Calculated properties

| Compound | Space group | Case | Functional | Remark | Result | lab value |
|---|---|---|---|---|---|---|
| YbCuIn5 | P4/mmm | - | MACE-MPA-0 (machine-learned potential) | - | wavenumber of the lowest-lying optical phonon at the Brillouin zone centre (negative if imaginary) 55.70 cm⁻¹ | - |
| CoNiCuAl2 | No. 156 | under 9 GPa pressure | DFT (PBEsol) | - | electronic DOS in a window of about ±0.2 eV centered on the Fermi energy 0.540 states/eV per atom | - |
| TiReS4 | P-3m1 | - | rev-vdW-DF2 | - | net magnetization 0.1 Bohr magnetons per atom | - |
| PbSnS2 | Amm2 | +1% biaxial strain in the (001) plane | DFT-LDA | doubtful | directional harmonic mean hole mass ⟨1/m_h*⟩⁻¹ 0.158 m_e | - |
| In3AlP2Sb2 | Pm | - | SevenNet-l3i5 (machine-learned potential) | - | volume 30 Å³/atom | - |
| BaTeCl | No. 12 | - | DFT (PBEsol) | - | volume 33 Å³/atom | - |
| AuGaGeSe4 | I-4 | - | vdW-DF-C09 | without LO-TO splitting | highest optical phonon frequency at Γ 259 cm⁻¹ | - |
| MgFeCu2N | No. 123 | - | PBEsol+DMFT | - | max. long-lived d moment (PM state) 1.380 Bohr magnetons; instantaneous d-shell moment (maximum over sites) 2.058 Bohr magnetons; quasiparticle mass enhancement 1/Z 3.222 | - |
| MgO | No. 160 | - | DFT-LDA | - | volume 12 Å³/atom | MgO (Fm-3m): volume 9.34 Å³/atom (diffraction) |
| Nb10Sn7 | No. 162 | - | DFT (PBEsol) | - | stiffness matrix element C33 250.8 GPa; stiffness matrix element C44 53.20 GPa; ν_H 0.327; polycrystalline P-wave velocity 5.194 km s⁻¹; v_t (polycrystal) 2.635 km s⁻¹; Debye temperature from elastic constants 328.5 K | - |
| MgZrCo2 | No. 225 | - | r2SCAN meta-GGA | - | electronic DOS in a window of about ±0.2 eV centered on the Fermi energy 0.297 states/eV per atom; mean Fermi speed 3.338 10⁵ m/s; Voigt–Reuss–Hill shear modulus 83.05 GPa; VRH Young's modulus 208.9 GPa; stiffness matrix element C11 248.0 GPa; stiffness matrix element C12 91.83 GPa | - |
| GeSc2S4 | No. 12 | in the GeIn2S4 lattice | vdW-DF-cx | - | computed lowest direct bandgap 1.185 eV | - |
| Np2Pt2Tl | P4/mbm | - | MACE-MPA-0 (machine-learned potential) | not the ground state | formation energy per atom -0.4 eV per atom | - |
| SrGeCl6 | No. 166 | - | r2SCAN meta-GGA | - | formation energy per atom -1.6 eV per atom | - |
| Fe2ZnAl | I4/mmm | spins alternating (110) planes | HSE12 | - | net magnetization 0.1 Bohr magnetons per atom | - |
| Zr4MoN5 | No. 166 | - | WC | - | computed band gap 0.0 eV | - |